DFT results

GGA-PBEsol predicts that SnAs₂O₇ in P6₃/m has an electron effective mass of 0.45 m_e.
DFT-LDA gives CS₁₄ in R3̄m (biaxial ε∥ = +1.5%, (0001) plane) an electron effective mass of 0.71 m_e.
r²SCAN gives the sodium silver thallium fluoride Na₂AgTlF₆ in R3 an electron effective mass of 0.62 m_e.
r²SCAN predicts that the potassium lithium niobium sulfide KLiNb₂S₆ in R3 (biaxial ε∥ = +3%, (101̄0) plane) has an electron effective mass of 1.23 m_e.
r²SCAN predicts that CdTiSeO₆ in P3̄1c (same cell size and shape as CdTiTeO₆) has an electron effective mass of 0.54 m_e.
HSE gives MgAg₂SiSe₄ in I4̄2m an electron effective mass of 0.18 m_e.
DFT-LDA gives C₁₁H₁₂FIN₄O₃ in P1 (external pressure of 1 GPa) an electron effective mass of 1.84 m_e.
rev-vdW-DF2+U gives Zn3Bi2S2Cl8 in C2/m an electron effective mass of 0.75 m_e.
GLLB-SC predicts that AuInGeSe₂S₂ in C2 (-0.8% [100] uniaxial strain) has an electron effective mass of 0.16 m_e.
rVV10 predicts that CH₃N₃O₂Se in P1̄ (biaxial ε∥ = +0.8%, (010) plane) has an electron effective mass of 2.62 m_e.
SOGGA11 gives Pb₂SnSiP₄ in I4̄ (remark: doubtful: it relaxed to a cell whose proportions differ from the given one's by over 8%) an electron effective mass of 0.19 m_e.
optPBE-vdW gives C₁₁H₂₀N₂S₃ in P1 (remark: doubtful) an electron effective mass of 5.27 m_e.
DFT-LDA gives cesium hexafluorostannate in Fm3̄m an electron effective mass of 0.68 m_e.
r2SCAN-L gives the lanthanum silver gold oxide La₂AgAuO₄ in P1̄ (+1% [010] uniaxial strain) an electron effective mass of 0.66 m_e.
r²SCAN gives the magnesium cadmium zinc sulfide MgCdZn₂S₄ in R3m an electron effective mass of 0.21 m_e.
BEEF-vdW gives Cs3Rb2CuBiSb in R3m (at 4 GPa) an electron effective mass of 0.53 m_e.
r²SCAN gives calcium thioaluminate in I422 (remark: doubtful) an electron effective mass of 0.56 m_e.
optPBE-vdW predicts that LuAlH6 in R-3m has an electron effective mass of 0.29 m_e.
GGA-PBEsol predicts that the lithium vanadium selenide LiVSe₂ in R3m (biaxial ε∥ = -0.75%, (0001) plane) has an electron effective mass of 0.85 m_e.
N12 predicts that AlGaS3 in R3m has an electron effective mass of 0.33 m_e.
r²SCAN gives stannite Cu2CdSiTe4 in I-42m (remark: doubtful) an electron effective mass of 0.09 m_e.
optB88-vdW gives the lithium cadmium iodide LiCdI₃ in C2/m an electron effective mass of 0.35 m_e.
rev-vdW-DF2 gives H3PS4 in Cm (remark: doubtful) an electron effective mass of 1.29 m_e.
r²SCAN predicts that Cd₂Sn₂SiO₈ in C2/m (external pressure of 2.5 GPa) has an electron effective mass of 0.25 m_e.
r2SCAN+rVV10 gives the nickel tantalum chloride NiTa₂Cl₁₂ in P1̄ (-3.6% [100] uniaxial strain) (remark: doubtful) an electron effective mass of 3.79 m_e.
GGA-PBEsol predicts that hexagonal cadmium telluride has an electron effective mass of 0.06 m_e. Experiment gives CdTe (zincblende, F-43m) an electron mass of 0.11 m_e (300 K).
HISS predicts that the calcium titanium chloride CaTiCl₅ in C2/c (remark: doubtful) has an electron effective mass of 2.53 m_e.
rVV10 predicts that C₉H₃BCl₄F₂N₂ in P1̄ (external pressure of 1.5 GPa) has an electron effective mass of 2.35 m_e.
optPBE-vdW gives KCO₂H in Cmcm (biaxial ε∥ = +2%, (100) plane) an electron effective mass of 2.09 m_e.
r²SCAN predicts that bismuth antimonate in I4₁/amd (remark: doubtful) has an electron effective mass of 0.83 m_e.
GLLB-SC predicts that hexagonal zinc telluride in P6₃mc (-2% [112̄0] uniaxial strain) has an electron effective mass of 0.10 m_e. When unstrained ZnTe (F-43m) is measured, the electron mass is 0.13 m_e.
GGA-PBEsol gives the magnesium cadmium zinc selenide MgCdZn₄Se₆ in Cm (same cell size and shape as MgCdZn₄S₆) an electron effective mass of 0.13 m_e.